Experimentally, unstrained Nb2O5 (C2/m) has a volume of 14.64 Å³/atom (diffraction). We ran MACE-MPA-0+D3(BJ) (machine-learned potential) on R-diniobium pentoxide (+1% equibiaxial strain in (010)) and found that its V/N is 15 Å³/atom.
We ran MACE-MPA-0 (machine-learned potential) on NaLiInGaS₄ (space group #5) and found that its polycrystalline transverse sound velocity is 2.086 km s⁻¹ and its Debye temperature from elastic constants is 241.2 K.
We ran GGA-PBEsol on Cu₂CrGeSe₄ (space group #121) (-1.5% equibiaxial strain in (001)) and found that its magnetization M is 0.5 μB per atom.
We ran optB86b-vdW on LiAuH₂S₂ (space group #6) (P = 12 GPa) and found that its calculated min. direct gap is 1.007 eV.
When SrCaHf₂O₆ (space group #123) is calculated with TPSS, the calculated min. direct gap is 4.198 eV.
When HgZn4SeTe4 (space group Cm) is calculated with GGA-PBEsol, the electron band mass is 0.05 m_e.
We ran rSCAN on CaLi (space group Pm-3m) and found that its V/N is 32 Å³/atom.
When V₄GaC₂As (space group #187) is calculated with WC, the density of electronic states g(E) within roughly 0.2 eV on either side of the Fermi level is 0.556 states/eV per atom.
When Co3Ag2Cu (space group C2/m) is calculated with GGA-PBEsol, the magnetization M is 0.8 μB per atom.
We ran MACE-MPA-0+D3(BJ) (machine-learned potential) on Cu₂In₂S₃Te (space group #5) (remark: without LO-TO splitting) and found that its top zone-centre optical mode is 300 cm⁻¹.
When AgAlTiSe4 (space group I-4) (on the lattice of AgAlSnSe4) is calculated with GGA-PBEsol, the hole conductivity effective mass (directional harmonic mean) is 1.037 m_e.
When Ba₂SnPbO₆ (space group #123) is calculated with SevenNet-l3i5 (machine-learned potential), the formation energy is -1.9 eV per atom.